LiIr (space group P-6m2) | r2SCAN meta-GGA | volume per atom: 13.2 Å^3/atom; vs experiment: volume = 13.36 Å³/atom (diffraction)
Li2Mo3Ir15 (space group Cmmm) | r2SCAN meta-GGA | volume per atom: 14.1 Å^3/atom